With PBEsol, we obtain for orthorhombic Ta-Ru-Co-Al compound TaRuCoAl in No. 47 (with the lattice vectors of TaRuCoCu) an avg. NN distance rNN of 2.601 Å and a mean distance d_avg of the 12 nearest atoms from the Al site of 2.638 Å. Calculations on trigonal Fe-Pt compound Fe2Pt in No. 164 with HSE12 yield a mean density of states in a window of roughly ±0.2 eV centred on EF of 0.301 states/eV per atom, a spin polarization P close to the Fermi level of -32.32 % and a highest spin magnetic moment among all atomic sites of 3.586 μB. Calculations on tetragonal Mg-Ag-Al compound Mg3Ag4Al in No. 139 with SG4 yield a mean density of states in a window of roughly ±0.2 eV centred on EF of 0.224 states/eV per atom. Calculations on cubic V in No. 229 ((111) in-plane biaxial strain of +2%, no out-of-plane cell relaxation) with PBEsol yield a mean density of states in a window of roughly ±0.2 eV centred on EF of 1.815 states/eV per atom, an average electron speed at the Fermi level of 3.893 10⁵ m/s, a strain energy of 12.12 meV atom⁻¹ and a mean in-plane stress (negative in compression) of 7.314 GPa. Calculations on hexagonal ordered SrAgP0.5Sb0.5 in No. 187 (0.5 GPa) with r2SCAN yield a calculated electronic band gap of 0.0 eV. With BLYP, we obtain for tetragonal Rb2NbO3F in No. 107 a harmonic average of the effective mass of holes over crystal directions of 1.711 mₑ. Calculations on monoclinic InNbS3 (indium niobium sulfide) in No. 11 with r²SCAN+D3(BJ) yield a mean density of states in a window of roughly ±0.2 eV centred on EF of 0.201 states/eV per atom. Calculations on tetragonal ordered Mg0.2Cd0.4Zn0.4O in No. 119 ((001) in-plane biaxial strain of +0.8%) with r2SCAN yield a calculated electronic band gap of 0.8 eV. With optB86b-vdW, we obtain for hexagonal Cr-Au compound CrAu3 in No. 194 (parallel magnetic moments) a mean density of states in a window of roughly ±0.4 eV centred on EF of 0.627 states/eV per atom, a spin polarization P close to the Fermi level of 32.89 % and a highest spin magnetic moment among all atomic sites of 3.731 μB. Calculations on monoclinic Sc-Hf compound ScHf5 in No. 8 (1 GPa) with OFR2 yield a mean density of states in a window of roughly ±0.2 eV centred on EF of 0.671 states/eV per atom. Experiment gives ZrN (Fm-3m) a bulk modulus of 248 GPa. With r2SCAN, we obtain for rock-salt ZrN in No. 225 a bulk elastic modulus of 264 GPa. With HSE03, we obtain for monoclinic Zr2WCo3AlGe2 in No. 6 a total magnetic moment per atom of 0.4 Bohr magnetons per atom. With mBEEF, we obtain for tetragonal Li2AlH5 (lithium aluminum hydride) in No. 123 a conduction-band effective mass of 0.67 mₑ. Calculations on orthorhombic Ti-Zn-Al compound Ti2Zn3Al3 in No. 47 with PBEsol yield a volume of 15 A^3/atom. With PET-OMat-S (machine-learned potential), we obtain for Pt5Sn2 in P4/mmm an elastic modulus C44 of 65.76 GPa, a νH of 0.352, a polycrystalline longitudinal elastic wave velocity vl of 3.915 km s⁻¹, a polycrystalline transverse sound velocity of 1.873 km s⁻¹ and a θD from elastic constants of 239.1 K. With HSEsol, we obtain for cubic K3TeO4F in No. 215 a calculated smallest valence-to-conduction band gap at the same k-point of 5.064 eV.